Simulation summary

formula; symmetry; method; result; lab value
rubidium cadmium arsenide (RbCd4As3); R-3m, #166; GGA-PBEsol; "length of lattice vector a 4.469 angstrom; cell length c 36.69 angstrom"; a = 4.475, c = 36.946 Å (200 K, diffraction)
CsCl-type LiAg; Pm-3m; GGA-PBE; "length of lattice vector a 3.175 angstrom; ρ 5.957 g/cm³; mean NN distance 2.750 angstrom; average distance between Li and its 8 nearest neighbours 2.750 angstrom"; a = 3.168 Å (CsCl type), density = 5.99 g/cm³ (CsCl type)
cadmium zinc telluride (Cd2ZnTe3); I-4m2, #119; GGA-PBE; "length of lattice vector a 4.552 angstrom; cell length c 19.45 angstrom; ρ 5.546 g/cm³; mean NN distance 2.771 angstrom; shortest nearest-neighbor distance 2.704 angstrom"; -
indium gallium phosphide (InGa2P3); I-4m2, #119; r²SCAN; "length of lattice vector a 3.952 angstrom; cell length c 16.89 angstrom"; -